First-principles data

vdW-DF2 predicts that Ir3Ge7-type Mo3Sb7 has a longitudinal speed of sound of 4.13 km/s, a transverse speed of sound of 2.25 km/s and a Debye temperature of 255 K. In experiments on it, the Debye temperature is 283 K (polycrystal, calorimetric, relaxation calorimetry). r2SCAN+rVV10 predicts that orthorhombic YNiSi3 in Cmmm has a longitudinal speed of sound of 7.35 km/s, a transverse speed of sound of 4.47 km/s and a Debye temperature of 580 K. As measured, it has a Debye temperature of 466 K (orthorhombic Cmmm, single crystal, calorimetric, thermal relaxation calorimetry). optB88-vdW gives Ni3Sn-type Sc3In a longitudinal speed of sound of 5.10 km/s, a transverse speed of sound of 2.94 km/s and a Debye temperature of 343 K. Experimentally, it has a Debye temperature of 343 K (from elastic constants, sound velocity). r2SCAN+D4 predicts that half-Heusler LuPtBi has a longitudinal speed of sound of 3.57 km/s, a transverse speed of sound of 1.89 km/s and a Debye temperature of 218 K. Experiment gives LuPtBi (F-43m) a Debye temperature of 190 K (cubic half-Heusler, calorimetric, specific heat). DFT (PBEsol) gives Ti2AlC MAX phase a longitudinal speed of sound of 8.63 km/s, a transverse speed of sound of 5.41 km/s and a Debye temperature of 742 K. Experimentally, it has a longitudinal speed of sound of 8.525 km/s (polycrystal, ultrasonic speeds of sound), a transverse speed of sound of 5.423 km/s (polycrystal, resonant ultrasound spectroscopy) and a Debye temperature of 732 K (211 MAX phase, from elastic constants). r2SCAN meta-GGA predicts that cubic LaOs4Sb12 in Im-3 has a longitudinal speed of sound of 4.50 km/s, a transverse speed of sound of 2.55 km/s and a Debye temperature of 290 K. In experiments on it, the Debye temperature is 270 K (single crystal, calorimetric, relaxation calorimetry). BEEF-vdW gives rock salt EuTe a longitudinal speed of sound of 3.03 km/s, a transverse speed of sound of 1.86 km/s and a Debye temperature of 180 K. Measurements on EuTe (Fm-3m) find a Debye temperature of 189 K (NaCl type, from elastic constants). AM05 predicts that scheelite-type SrMoO4 in I41/a has a longitudinal speed of sound of 4.81 km/s, a transverse speed of sound of 2.61 km/s and a Debye temperature of 353 K. When it is measured, the longitudinal speed of sound is 5.079 km/s (Hill average from single-crystal elastic constants, ultrasonic pulse), the transverse speed of sound is 2.83 km/s (298 K, Hill average from single-crystal elastic constants, ultrasonic pulse) and the Debye temperature is 252 K (scheelite, from elastic constants). r2SCAN+D4 predicts that GaAs has a longitudinal speed of sound of 5.11 km/s, a transverse speed of sound of 3.01 km/s and a Debye temperature of 349 K. In experiments on it, the longitudinal speed of sound is 5.15 km/s (acoustic velocity for backward Brillouin scattering), the transverse speed of sound is 3.35 km/s (300 K) and the Debye temperature is 344 K (0 K). DFT (PBEsol) predicts that CaMn2O4 marokite has a longitudinal speed of sound of 6.58 km/s, a transverse speed of sound of 3.81 km/s and a Debye temperature of 569 K. PBE+D3 predicts that Ni has a longitudinal speed of sound of 6.25 km/s, a transverse speed of sound of 3.40 km/s and a Debye temperature of 509 K. Measurements on it find a longitudinal speed of sound of 5.63 km/s (293 K, isotropic solid), a transverse speed of sound of 2929 m/s (293 K, unmagnetized, soft) and a Debye temperature of 450 K (face-centered cubic, calorimetric, low-temperature specific heat). vdW-DF-cx predicts that orthorhombic CaMgSi in Pnma has a longitudinal speed of sound of 6.91 km/s, a transverse speed of sound of 4.31 km/s and a Debye temperature of 500 K. BEEF-vdW predicts that D03 Fe3Si has a longitudinal speed of sound of 6.57 km/s, a transverse speed of sound of 3.40 km/s and a Debye temperature of 493 K. Measurements on it find a Debye temperature of 477 K. r2SCAN+D3 gives rock salt NaBr a longitudinal speed of sound of 3.63 km/s, a transverse speed of sound of 2.10 km/s and a Debye temperature of 233 K. When it is measured, the longitudinal speed of sound is 3.357 km/s (rock salt, 298 K, Hill average of single-crystal elastic constants, ultrasonic pulse), the transverse speed of sound is 1.928 km/s (rock salt, 298 K, Hill average of single-crystal elastic constants, ultrasonic pulse) and the Debye temperature is 224 K (NaCl structure, 298 K, from elastic constants). r2SCAN meta-GGA predicts that C16 Zr2Ni in I4/mcm has a longitudinal speed of sound of 4.49 km/s, a transverse speed of sound of 1.56 km/s and a Debye temperature of 192 K. Experiment gives it a longitudinal speed of sound of 4.3 km/s (tetragonal CuAl2-type, 300 K, ultrasonic sound velocity), a transverse speed of sound of 1.801 km/s (tetragonal CuAl2-type, 300 K, ultrasonic sound velocity) and a Debye temperature of 216 K (CuAl2 type). vdW-DF2 predicts that NbFeSb half-Heusler has a longitudinal speed of sound of 5.26 km/s, a transverse speed of sound of 2.84 km/s and a Debye temperature of 352 K. In experiments on it, the Debye temperature is 375 K (polycrystal, calorimetric, C/T vs T² fit below 11 K).